Formula  Symmetry  System  experiment  Method  Remark  Result
orthorhombic Cs4HFI2  Cmmm  -  -  BLYP  doubtful: the cell and its end members may not have kept one structure  energy of mixing from Cs2FI and Cs2HI in the P4/mbm structure 2.831 meV/atom
rhombohedral ScAl3O6  R3  Va_Al (q = 0) center (site 2 of 3), 40-site supercell  -  LAK  -  net spin moment of the cell 3 μB; largest spin moment on one atom 0.401 μB
orthorhombic AgCuAs2S2  Pmn2_1  Cu_S (q = 0) center (next to 3 Ag and 1 As), 24-site supercell  -  DFT (PBEsol)  -  density of states within about 0.4 eV of the Fermi level 0.168 states/eV per atom
triclinic ZrSnGe2O8  P-1  -  -  rigid-ion Morse (force field)  -  bulk modulus 273 GPa
rhombohedral GeSi7  R3  -  -  DFT (PBEsol)  -  lattice constant a 9.392 Å; lattice constant c 5.745 Å; density 3.056 g/cm³; mean distance to the nearest neighbour 2.351 Å; mean distance from Ge to its 4 nearest neighbours 2.413 Å
triclinic GeSiN2O  P1  Sb_Ge center, 1/7 substitution  -  PBEsol+D3(BJ)  -  net spin moment of the cell 1 μB; largest spin moment on one atom 0.218 μB
rock-salt hafnium carbide  Fm-3m  -  shear modulus = 182 GPa (NaCl type, 298 K, sample density 11.94 g/cm3, not fully dense), Young's modulus = 424 GPa (rock salt), C11 = 500 GPa, C12 = 114 GPa (B1 NaCl, 298 K), C44 = 180 GPa, Poisson's ratio = 0.18 (cubic)  CHGNet 0.3.0 (machine-learned potential)  -  shear modulus (Hill average) 89.52 GPa; Young's modulus (Hill average) 238.6 GPa; elastic constant C11 373.4 GPa; elastic constant C12 169.8 GPa; elastic constant C44 82.16 GPa; Poisson's ratio (Hill average) 0.333
β-tin nitride(0001) surface  -  6.9 Å thick  bulk Sn3N4 (Fd-3m): band gap = 1.6 eV (powder, soft X-ray absorption and emission spectroscopy)  DFT (PBEsol)  -  computed smallest direct gap 0.241 eV
monoclinic W2MoC3  Cm  -  -  DFT (PBEsol)  -  formation energy -0.23 eV per atom
rhombohedral GaAlAsSb(11-20) surface  R3m  10.6 Å thick  -  DFT (r2SCAN)  doubtful: it includes the strain energy of another functional's geometry  surface energy 0.64 J/m²
hexagonal CaIn2(11-20) surface  P6_3/mmc  7.3 Å thick  -  DFT-LDA  doubtful: it includes the strain energy of another functional's geometry  surface energy 0.99 J/m²
tetragonal Ba4BiAsSb2O12  I4/mmm  -  -  DFT (PBEsol)  -  density of states within about 0.4 eV of the Fermi level 0.075 states/eV per atom
orthorhombic Ge2SSe  Pmc2_1  2D slab, 4 monolayers  Ge2SSe (alloy, Pnma): ionisation energy = 5.6 eV (XPS)  vdW-DF  doubtful  ionization potential 4.34 eV
WCu  P4/mmm  -  -  DFT (PBE)  -  formation energy 0.37 eV per atom
hexagonal LaY  P-6m2  -  -  SevenNet-l3i5 (machine-learned potential)  -  elastic constant C44 9.12 GPa
Sn2Si3C2Ge3  P1  Ga substituting for Sn (site 1 of 2), 1 in 6  -  DFT (r2SCAN)  -  substitution energy -0.72 eV
monoclinic Fe5Ni2  C2/m  -  -  DFT (PBEsol)  -  lattice constant a 8.236 Å; lattice constant b 2.433 Å; lattice constant c 7.692 Å; density 8.622 g/cm³; mean distance to the nearest neighbour 2.427 Å; β of the conventional cell 97.58 °
3C-silicon carbide(110) surface  -  7.7 Å thick hydrogen-passivated film  -  DFT (PBEsol)  -  ionization potential 5.10 eV
cubic BaSrZrTiO6  F-43m  O_i (q = 0) center, 30-site supercell  -  DFT (PBEsol)  -  computed widest gap near the Fermi level 0.294 eV; computed gap between filled and empty levels 0.294 eV
manganosite (manganese(II) oxide)  -  (001) surface, 17.4 Å thick  -  WC  not the ground state; doubtful: it includes the strain energy of another functional's geometry  surface energy 0.62 J/m²
Cu2GeSe3  Cm  -  -  DFT (r2SCAN)  -  density of states within about 0.4 eV of the Fermi level 0.194 states/eV per atom
trigonal InGaP2  P3m1  -  -  DFT (PBE)  -  volume 23.6 Å³ per atom
HfZr3  P-6m2  neutral Zr vacancy (next to 12 Zr), 36-atom cell, Zr-rich  -  DFT (PBEsol)  -  formation energy 2.11 eV
hexagonal Mn3Sn  -  Ga_Sn center, 1/6 substitution  -  revTPSS  -  density of states within about 0.4 eV of the Fermi level 0.922 states/eV per atom; spin polarisation near the Fermi level -40.97 %; net spin moment of the cell 60.98 μB; largest spin moment on one atom 3.331 μB
trigonal PbGe3(11-20) surface  P3m1  4.2 Å thick  -  DFT (r2SCAN)  doubtful: it includes the strain energy of another functional's geometry  surface energy 0.59 J/m²
α-germanium telluride  R3m  Ge_Te (q = 0) center, (0001) biaxial strain ε = -1.6%, 32-atom cell, Te-rich limit  -  PET-OMAD-S (machine-learned potential)  -  formation energy 1.24 eV
Au  Fm-3m  Cu substituting for Au, 1 in 27  -  PET-OMat-S (machine-learned potential)  -  substitution energy -0.10 eV
tetragonal CdZn2Te3(100) surface  I-4m2  11.0 Å thick  -  DFT (r2SCAN)  -  ionization potential 5.41 eV
bcc molybdenum(110) surface  -  6.6 Å thick  Mo (bcc, Im-3m): mean surface energy = 2.2 J/m²  DFT (r2SCAN)  -  surface energy 3.11 J/m²
CrPtTe4  P-3m1  -  -  DFT (PBEsol)  -  lattice constant a 3.956 Å; lattice constant c 10.83 Å; density 8.569 g/cm³; mean distance to the nearest neighbour 2.681 Å; shortest distance between two atoms 2.667 Å
tetragonal HfZr3Si4S4  I4mm  As_Si center, x_As = 25%  -  RPBE  -  computed gap between filled and empty levels 0.000 eV
cubic Mn (manganese)  P4_132  (001) surface, 7.4 Å thick  bulk Mn (P4132): band gap = 0 eV (a metal, no gap)  DFT (PBE)  doubtful  computed band gap 0.00 eV